Sc3N (space group C2/m) was studied in r2SCAN meta-GGA, where its V/N equals 18.0 Å³/atom. Sc2SnSiSe6 (space group P-1) was studied in r²SCAN+rVV10, where its V/N equals 25.4 Å³/atom. MnPdAs (space group No. 62) was studied in r2SCAN meta-GGA, where its V/N equals 16.0 Å³/atom. La2MgGeO6 (space group No. 14) was studied in r2SCAN meta-GGA, where its V/N equals 11.8 Å³/atom. Y8Si (space group No. 164) was studied in r2SCAN meta-GGA, where its V/N equals 31.9 Å³/atom. CrNiSi2 (space group P21) was studied in r2SCAN meta-GGA, where its V/N equals 11.5 Å³/atom. CsCr3O8 (space group No. 147) was studied in r²SCAN+U, where its V/N equals 16.4 Å³/atom. When CsCr3O8 (Pnma) is measured, the volume is 15.12 Å³/atom (diffraction). Within r²SCAN+rVV10, YCuAlP (space group P4/nmm) is found to have a V/N of 18.1 Å³/atom.